| formula | symmetry | system | observed | method | result |
|---|---|---|---|---|---|
| VTiRb2Cl6 | P-3m1 | - | - | r2SCAN+U | maximum magnetic moment on an individual atom 2.47 μ_B; saturation magnetisation μ_0M_s 0.00 T; min(E_non-FM) − EFM -1 meV per magnetic atom |
| CuTl2NaCl5 | C2/c | - | - | DFT (r2SCAN) | formation energy per atom -1.20 eV atom⁻¹ |
| Sc2CF2 | Cmce | - | - | r2SCAN+rVV10 | formation energy per atom -2.71 eV atom⁻¹ |
| SnPt3Zr5 | P6_3/mcm | - | - | DFT (PBE) | magnetic moment 0.00 μ_B/atom |
| EuKO2 | I-42d | - | - | DFT (PBE) | theoretical VBM–CBM gap 0.00 eV |
| CsIO4 | P4/nbm | - | CsIO4 (Pnma): volume 21.20 Å³/atom (diffraction) | DFT (r2SCAN) | volume 22.4 Å^3/atom |
| Tl3FeCl5 | I422 | - | Tl3FeCl5 (I4/mcm): volume 28.89 Å³/atom (diffraction) | r2SCAN+U+rVV10 | volume 27.5 Å^3/atom |
| MnV2O4 | Fd-3m | - | volume 11.04 Å³/atom (diffraction) | DFT (r2SCAN) | volume 10.8 Å^3/atom |
| Hg2MoP2S2 | P3m1 | - | - | r2SCAN+rVV10 | shear modulus μ 19.5 GPa; modulus of elasticity 50.7 GPa |
| Y4Fe3IrSi4 | P-4m2 | - | - | DFT (r2SCAN) | maximum magnetic moment on an individual atom 2.45 μ_B; saturation magnetisation μ_0M_s 0.00 T; absolute DOS spin polarization at EF 0.0 %; min(E_non-FM) − EFM -26 meV per magnetic atom |
| TlOF | Pmn21 | - | - | hybrid DFT (HSE06) | formation energy per atom -1.14 eV atom⁻¹ |
| Be6Ni20Nb3 | Fm-3m | - | - | DFT (r2SCAN) | mass density 8.22 g/cm³; decomposition energy ΔEd (compound minus competing phases) 77 meV atom⁻¹; atomisation energy per atom 4.89 eV atom⁻¹; density of states at the Fermi level 0.65 per eV per atom |
| Sn2Hg3Cs2 | P-43m | - | - | DFT (PBE) | mass density 5.95 g/cm³; decomposition energy ΔEd (compound minus competing phases) 107 meV atom⁻¹; atomisation energy per atom 1.34 eV atom⁻¹; density of states at the Fermi level 0.18 per eV per atom |
| Mn5Ge3N8 | P-4 | double counting: following, kelvin: 600 | - | PBEsol+DMFT at 600 K, paramagnetic | paramagnetic DMFT band gap 0.0 eV; largest long-time local moment (z component, paramagnetic DMFT) 4.6 μ_B; max. local √⟨m_z²⟩ (DMFT) 4.68 μ_B |
| Cr2KF6 | P2_1/c | - | - | hybrid DFT (HSE06) | volume 14.5 Å^3/atom |
| RbCu3O4 | Cmmm | - | - | r2SCAN+rVV10 | mass density 4.51 g/cm³; decomposition energy ΔEd (compound minus competing phases) 69 meV atom⁻¹; atomisation energy per atom 3.98 eV atom⁻¹; density of states at the Fermi level 0.02 per eV per atom |